BaCaTi2O6 (Pmm2, No. 25); HSE; calculated electronic band gap: 3.77 eV
Ba2Ca2Zn2AsPBi2 (Cm, No. 8), under an applied pressure of 4.5 GPa; PET-OMat-S+D3(BJ) (machine-learned potential); volume: 26.3 Å³ per atom
Pd4Cu3Ga (I4/mmm); r²SCAN; formation energy from the elements: -0.35 eV/atom
CoNi4Cu3 (P3m1, No. 156), using the CoAg4Cu3 cell parameters; GGA-PBEsol; net magnetic moment μ: 0.47 μB per atom
Rb4KNaBi2 (P-6m2, No. 187); PET-OMAD-S (machine-learned potential); shear modulus (VRH average): 6.67 GPa; E_Hill: 16.56 GPa; c11: 21.34 GPa; c12: 7.51 GPa; c13: 4.78 GPa; c33: 19.83 GPa
ScSb3Se4Te2, two-dimensional crystal, +3% in-plane uniaxial strain perpendicular to the shortest lattice vector; HSE; calculated electronic band gap: 1.34 eV
RuVO3 (R-3, No. 148); PBEsol+DMFT; maximum dynamically screened moment of a d shell in the paramagnetic state: 0.788 Bohr magnetons; largest instantaneous d-shell moment m_inst: 1.604 Bohr magnetons; QP mass enhancement: 2.336
TaGeNi12Ga2 (I4/mmm, No. 139), -4.5% (001) biaxial strain, out-of-plane dimension fixed; PET-MAD-S 1.6 (machine-learned potential); ΔE vs. the undeformed cell: 69.24 meV atom⁻¹; average in-plane stress (tensile positive): -24.66 GPa
PbZn4Se5 (I-4m2, No. 119); r²SCAN; density: 5.630 g/cm³; average nearest-neighbor distance: 2.512 angstrom; lattice parameter a: 4.085 angstrom; lattice parameter c: 30.52 angstrom; average distance from the Se site to the atoms in its nearest-neighbour shell: 2.466 angstrom
FeCu2Ga (P4/mmm, No. 123); r²SCAN; electronic DOS in a window of about ±0.2 eV centered on the Fermi energy: 0.576 states/eV per atom; Fermi-surface average of vF: 4.535 10⁵ m/s; spin polarization near the Fermi level: -41.69 %; largest local spin magnetic moment μ_spin: 2.675 Bohr magnetons
HfNbGaC (P-6m2, No. 187); HSE (remark: without LO-TO splitting); highest-frequency Γ mode without LO–TO splitting: 638 1/cm
RuAgF6 (R-3, No. 148), uniaxial [0001] strain of -2.4%; GGA-PBEsol; calculated electronic band gap: 0.53 eV
Pb3HgS3Se (R3m, No. 160); HSE (remark: doubtful: the k-points may have missed a band edge, or a crossing of bands); calculated electronic band gap: 1.03 eV
Tl2VSCl5 (I4mm, No. 107), using the Tl2TaSCl5 cell parameters; GGA-PBEsol; mh* (harmonic average over directions): 0.702 mₑ
BaCdSbF (P4/nmm, No. 129); HSE06@PBE; calculated minimum direct band gap: 0.842 eV
ordered Fe3Sn0.5Si0.5 (P4/mmm, No. 123); v2-sregTM; net magnetic moment μ: 1.50 μB per atom
2H-MoSSe (P63mc); rev-vdW-DF2; density: 6.006 g/cm³; average nearest-neighbor distance: 2.455 angstrom; lattice parameter a: 3.234 angstrom; lattice parameter c: 12.64 angstrom; mean Mo-site bond distance (CN = 6): 2.475 angstrom
BiInO3 (Pna21), -1.6% uniaxial strain along [010]; PET-OMAD-S (machine-learned potential); volume: 13.9 Å³ per atom; vs experimental value: unstrained BiInO3 (Pna21): volume 13.99 Å³/atom (diffraction)
KInTe (Cmcm); GGA-PBEsol; volume: 35.9 Å³ per atom
C12H10As2Te2 (P1, No. 1); r2SCAN+D3(BJ); volume: 13.6 Å³ per atom
C30H32N2O2 (P-1), at 4 GPa; PET-MAD-S 1.6+D3(BJ) (machine-learned potential); lowest zone-center optical phonon frequency (negative if imaginary): 58.17 1/cm
ZrPt4S7Se3 (P3m1, No. 156); MS-B86bl (remark: doubtful: the gap is so narrow that the bands may be crossed or inverted); calculated minimum direct band gap: 0.881 eV
HfTiRhCu3 (P4mm, No. 99), using the HfTiRhAu3 cell parameters; r²SCAN; net magnetic moment μ: 0.11 μB per atom
Ti6MoAl5 (Cmmm, No. 65); HSE; volume: 15.8 Å³ per atom
Ti5W4Al (P4/mmm, No. 123); HSE; calculated electronic band gap: 0.00 eV
Ca8Co (Fm-3m, No. 225), uniaxial [110] strain of -1.5%; HSE12s (remark: doubtful); electronic DOS in a window of about ±0.2 eV centered on the Fermi energy: 0.618 states/eV per atom
TlCrO2Cl2 (Pmm2, No. 25), ferromagnetic; r2SCAN+rVV10; net magnetic moment μ: 0.50 μB per atom
Ni5Au (P4/mmm, No. 123); r²SCAN; electronic DOS in a window of about ±0.2 eV centered on the Fermi energy: 1.210 states/eV per atom; spin polarization near the Fermi level: -73.78 %; shear modulus (VRH average): 74.48 GPa; E_Hill: 198.7 GPa; c11: 317.8 GPa; c12: 128.2 GPa
La8As4Sb3P (I4/mmm, No. 139), +4.5% strain along [001], no Poisson relaxation; GGA-PBEsol; ΔE vs. the undeformed cell: 24.66 meV atom⁻¹; uniaxial stress (+ tensile, − compressive): 5.407 GPa
Cs5CuAs2 (R-3m); LDA; mh* (harmonic average over directions): 0.740 mₑ
Ba2PdGa3 (Fmmm, No. 69); PET-OMat-S (machine-learned potential); incompressibility: 37 GPa
C14H14Cl2N2O4Pt (C2/c, No. 15), under an applied pressure of 3 GPa; HSE06+D3; lattice parameter a: 13.07 angstrom; lattice parameter b: 7.936 angstrom; lattice parameter c: 13.53 angstrom; density: 2.574 g/cm³; average nearest-neighbor distance: 1.229 angstrom; minimum first-shell distance around N: 1.337 angstrom; vs experimental value: C14H14Cl2N2O4Pt (C2/c): a = 13.056, b = 8.203, c = 15.312 Å (single crystal, 150 K, single-crystal X-ray diffraction, on the paper's own axes)